formula & symmetry & case & expt. & method & remark & result \\
\hline
Y3Sc2InN6 & Pm & neutral Sc-on-Y antisite (site 3 of 3), 24-atom cell & - & PBEsol & - & average displacement of first-nearest-neighbor atoms away from the defect site -0.058 Å; largest displacement of a host atom 0.072 Å \\
ordered PtS0.5Se1.5 & No. 6 & two-dimensional crystal, 2L & - & optB88-vdW & - & theoretical bandgap energy 0.57 eV \\
scheelite-type lead tungstate & - & - & volume 14.99 Å³/atom (290 K, diffraction) & LAK & - & volume 15.4 Å^3/atom \\
SnPbSi3Ge5 & Cm & - & - & WC & doubtful: it includes the strain energy of another functional's geometry & ΔE_f 0.12 eV/atom \\
3R-molybdenum ditelluride & - & two-dimensional crystal, thickness 1 layer & - & r²SCAN+rVV10 & - & average nearest-neighbor distance 2.719 Å; separation of the outermost nuclei along the surface normal 3.588 Å; cell length a 3.539 Å \\
FeNiB2 (010) surface & No. 26 & thickness t = 3.9 Å & - & PBEsol & doubtful & density of states within about 0.2 eV of the Fermi energy 1.124 states/eV per atom \\
CuAu-type NaBi & - & - & - & PBEsol & - & density of states within about 0.4 eV of the Fermi energy 0.370 states/eV per atom \\
ordered KTa0.5Nb0.5O3 & No. 123 & neutral vacancy on the oxygen sublattice (next to 2 Ta), supercell size: 30 atoms, reference: pure elements & - & PBE & doubtful: it includes the strain energy of another functional's geometry & formation energy 5.51 eV \\
CaFe2PAs (100) surface & No. 107 & thickness t = 3.9 Å & - & PBEsol & - & electron work function 4.01 eV \\
zincblende cadmium telluride & - & - & volume 34.01 Å³/atom (diffraction) & Stillinger-Weber (force field) & - & volume 34.0 Å^3/atom \\
magnesium metasilicate (001) surface & No. 12 & thickness t = 11.0 Å & - & PBEsol & - & CBM depth below vacuum 3.45 eV \\
titanium dioxide & No. 180 & - & TiO2 (phase not stated): band gap 3.03 eV (300 K) & PBEsol & - & theoretical bandgap energy 3.41 eV \\